DFT results

Ni2ZnSi (space group #225) (lattice fixed to that of Ni2ZnGe) was studied in DFT-r2SCAN, where its C44 equals 66.63 GPa, its largest single-site spin moment (m_max) equals 0.000 Bohr magnetons, its Poisson's ratio νH in the Hill approximation equals 0.377, its polycrystalline longitudinal sound velocity equals 5.216 km/s, its S-wave velocity of the polycrystalline material equals 2.320 km/s and its elastic-constant Debye temperature TD equals 342.4 K.

Ba2ZrTiO6 (space group #99) (initial symmetry: Cm (No. 8)) was studied in PET-MAD-S 1.6 (machine-learned potential), where its energy per atom referenced to the P4mm structure equals 0.00 meV per atom.

InGaSSe (space group #187) was studied in PBE+D3(BJ), where its CBM effective mass equals 0.13 m_0.

Ta2NbWCo12 (space group #139) (-0.8% equibiaxial strain in (001)) was studied in DFT-PBEsol, where its electronic DOS in a window of about ±0.4 eV centered on the Fermi energy equals 0.965 states/eV per atom, its elastic strain energy equals 2.235 meV per atom and its average in-plane stress (tensile positive) equals -3.704 GPa.

Within DFT-r2SCAN, Li2SrSnS4 (space group #121) is found to have a computed energy gap of 2.98 eV. When it is measured, the optical gap is 3.1 eV (at an unstated temperature, from the absorption edge).

ZrGe2SiTe8 (space group #12) was studied in DFT (LDA), where its V/N equals 28.1 Å³ per atom.

AuAlSTe (space group #160) was studied in DFT-PBE (remark: doubtful), where its c lattice constant equals 20.81 Å.

Within DFT-PBEsol, FePd (space group #221) (at 3 GPa) (remark: not the ground state) is found to have a V/N of 13.3 Å³ per atom.

Within DFT-PBEsol, TaGeSi (space group #43) is found to have an electronic DOS in a window of about ±0.2 eV centered on the Fermi energy of 0.343 states/eV per atom.

Within DFT-PBE, GaAl6As7 (space group R3m) (+3.38% shear strain between [0001] and [1-100]) is found to have a CBM effective mass of 0.09 m_0.

Zn2GeSiN4 (space group #7) (+2.4% uniaxial deformation along [001]) was studied in PBE+D3(BJ), where its computed energy gap equals 2.72 eV.

KPt2S3 (space group #166) was studied in DFT (LDA), where its computed smallest valence-to-conduction band gap at the same k-point equals 1.150 eV.

hexagonal-diamond Ge (space group P63/mmc) was studied in DFT-PBE, where its V/N equals 24.0 Å³ per atom. Measurements on Ge (Fd-3m) find a volume of 22.63 Å³/atom (298 K, diffraction).

Pb3ZrO5 (space group #140) (at 1.5 GPa) was studied in DFT-PBEsol, where its relative change in volume ΔV/V0 equals -2.047 %.

Within MACE-MPA-0+D3(BJ) (machine-learned potential), SiSn (space group #44) (+1.2% equibiaxial strain in (001)) is found to have a V/N of 26.7 Å³ per atom.

cubic BaSi2 was studied in DFT-PBE, where its calculated density equals 4.149 g/cm3, its avg. NN distance rNN equals 2.777 Å, its a equals 6.766 Å and its minimum pair distance r_min around Ba sites equals 3.408 Å. In the lab, it shows a = 6.715 Å (SrSi2 type). In the lab, BaSi2 (orthorhombic BaSi2 type, Pnma) shows a density of 3.68 g/cm³.

Bi2Os2O7 pyrochlore (+0.75% equibiaxial strain in (001)) was studied in SevenNet-l3i5 (machine-learned potential), where its V/N equals 13.1 Å³ per atom.

CdZn5Sb4 (space group P-42m) was studied in DFT (LDA), where its electronic DOS in a window of about ±0.2 eV centered on the Fermi energy equals 0.227 states/eV per atom.

Within CHGNet 0.3.0 (machine-learned potential), rutile GeO2 (-2% equibiaxial strain in (001)) is found to have a V/N of 9.5 Å³ per atom. Measurements on unstrained GeO2 (P42/mnm) find a volume of 9.26 Å³/atom (diffraction).

ZnGa6SiN8 (space group Pm) was studied in DFT-PBEsol, where its computed smallest valence-to-conduction band gap at the same k-point equals 1.638 eV.

Within HSE06@PBE, GeSi2N4 (space group Cc) (-2.4% uniaxial strain along [010], other dimensions held) is found to have a computed smallest valence-to-conduction band gap at the same k-point of 5.078 eV.

Within DFT-PBEsol, AlCdInO4 (space group #160) (at 7.5 GPa) is found to have a CBM effective mass of 0.24 m_0.

LaErPAs (space group #160) (+1% uniaxial deformation along [0001]) was studied in DFT-PBE (remark: doubtful), where its electronic DOS in a window of about ±0.2 eV centered on the Fermi energy equals 0.878 states/eV per atom and its spin polarization P close to the Fermi level equals -65.89 %.

Within DFT-PBE, ZnAs (space group Pbca) (-1.2% uniaxial strain along [010]) is found to have an a of 5.761 Å, a cell parameter along the b axis of 7.236 Å, a c lattice constant of 7.655 Å, a calculated density of 5.840 g/cm3, an avg. NN distance rNN of 2.472 Å and a smallest first-neighbour distance of arsenic of 2.461 Å. Experimentally, ZnAs (Pbca) has a = 5.673, b = 7.275, c = 7.557 Å (300 K, diffraction, on the paper's own axes).